Computed values

Sn4O5F6 [Cmmm] | HSE06 | net magnetic moment: 0.00 μB/atom
Ti2WO6 [P21/c] | r²SCAN+U | largest atomic moment: 0.86 μB | magnetisation: 0.00 T | lead of parallel spins over the best other order: -33 meV per magnetic atom
In$_2$AsN [P2$_1$, no. 4] | r²SCAN+rVV10 | volume: 21.7 Å³/atom
AuCaSb [P6$_3$/mmc, no. 194] | r²SCAN+rVV10 | volume: 25.1 Å³/atom; vs lab value: volume = 23.85 Å³/atom (diffraction)